Computed values

B5P2AsSb2 (100) (#5), 7.7 Å thick film by HISS => calculated smallest direct gap 0.971 eV
Sc7SnO12 (#5), distant dopant pair by DFT-LDA (remark: doubtful: it includes the strain energy of another functional's geometry) => interaction energy of the pair (negative for attraction) -0.954 eV
U4Re7Si6 (#229), neutral vacant silicon site, 34-atom cell, μi = μi(pure element) by r²SCAN => formation energy 3.84 eV
CuAsSe (#62), neutral vacant copper site, 24 atoms/cell by GGA-PBEsol => density of states within about 0.4 eV of the Fermi level 0.222 states/eV per atom
Mg2Zn2Se3Te (Cm), (010) surface, 6.3 Å film by HISS => calculated smallest direct gap 3.517 eV
CeTiGe (I4/mmm), (001) surface, 7.9 Å film by GGA-PBEsol => surface energy 0.84 J/m2
Li4ZnN2 (R-3m) by HSE => volume 10.2 Å³/atom
HfNb2C3 (#164) by HSE => density of states within about 0.4 eV of the Fermi level 0.240 states/eV per atom
In9GaSn2 (#47) by GGA-PBEsol => formation energy 0.00 eV/atom
Y8CuTe4Se3 (#166), bromine-for-selenium substitution, 1 in every 6 substituted by GGA-PBEsol => density of states within about 0.4 eV of the Fermi level 0.497 states/eV per atom
Hf2CN (#25), sulfur-for-nitrogen substitution (site 3 of 4), 1 in every 8 substituted by r²SCAN => substitution energy 2.55 eV
Ag2Cu3Al2 (#156) by DFT-LDA (remark: doubtful: the k-mesh, or the interpolation on it, may be too coarse) => density of states within about 0.4 eV of the Fermi level 0.234 states/eV per atom
CdZn4Se4Te (R3m), (11-20) surface, 4.1 Å film by r²SCAN => ionization potential 5.98 eV
PtAgCu2 (#139) by r²SCAN => volume 13.8 Å³/atom
Ag4CuNiAl2Te8 (#5) by SOGGA (remark: doubtful: it includes the strain energy of another functional's geometry) => formation energy -0.06 eV/atom
Sr2Cu3Se2O2 (#139), neutral selenium self-interstitial, 36 atoms/cell by r²SCAN => largest shift of a host atom 0.998 Å
ZrTe5 (Cmcm) by r2SCAN+D3(BJ) => lattice constant a 4.021 Å, lattice constant b 14.76 Å, lattice constant c 13.65 Å [expt.: a = 3.98, b = 14.5, c = 13.72 Å (orthorhombic Cmcm, earlier experimental structure determination, on the paper's own axes)]
Sc2Ni3Zn (#194) by r²SCAN => density of states within about 0.4 eV of the Fermi level 0.607 states/eV per atom
NaCl-type cerium mononitride (110), 3.5 Å thick film by GGA-PBEsol (remark: doubtful: two programs disagree under PBEsol) => density of states within about 0.2 eV of the Fermi level 5.087 states/eV per atom
Cd2HgZnTe4 (#6) by HSE => calculated widest gap near the Fermi level 1.142 eV, calculated gap between filled and empty levels 1.142 eV
RhNi3, thin (100)-oriented layer, ~8 Å thick ({0001} of the parent hexagonal lattice), outermost Ni replaced by Pd by DFT-LDA => magnetic moment 0.46 μB/atom
BaYAgSe3 (110) (#63), 12.1 Å thick film by r²SCAN => calculated band gap 1.89 eV
Ti5Ni4P4 (#2), neutral vacant titanium site (4-fold site), 26-atom cell, μi = μi(pure element) by r²SCAN => formation energy 3.21 eV
WSTe (#187), neutral vacant tungsten site (next to 6 S), 24 atoms/cell by HSE06+D3(BJ) (remark: doubtful: the moment doesn't fit the electron count, so bands are partly filled on this k-mesh) => calculated gap between filled and empty levels 0.000 eV, net spin moment of the cell 1 μB, largest spin moment on one atom 0.078 μB
Ta3MoZn8 (#156), copper-for-zinc substitution (site 1 of 4), 1 in every 24 substituted by BEEF-vdW => density of states within about 0.4 eV of the Fermi level 0.432 states/eV per atom
Ca2CuAl3 (10-10) (#194), 9.7 Å thick film by GGA-PBEsol => density of states within about 0.2 eV of the Fermi level 0.516 states/eV per atom
Cd5S3Te2 (Imm2), (100) surface, 4.3 Å film by HISS => calculated band gap 3.31 eV [expt.: CdS0.6Te0.4 (alloy): optical gap = 1.54 eV (film, direct allowed transition, Tauc plot)]
Au3Cu2 (110) (#139), 4.0 Å thick film by HSE (remark: doubtful: it includes the strain energy of another functional's geometry) => surface energy 1.12 J/m2 [expt.: Cu0.4Au0.6 (alloy): mean surface energy = 0.91 J/m² (1123 K)]
Fr2NiCl6 (110) (#225), 14.5 Å thick film by HSE => calculated smallest direct gap 2.002 eV
HfZrCN (100) (#119), 11.5 Å thick film by PET-OMat-S (machine-learned potential) => surface energy 1.33 J/m2
HfPtSe2Te2 (Cm), sheet, 1 layer by DFT-LDA (remark: doubtful) => ionization potential 5.05 eV
Ca3Al2Si2 (010) (#71), 8.9 Å thick film by r²SCAN => work function 3.35 eV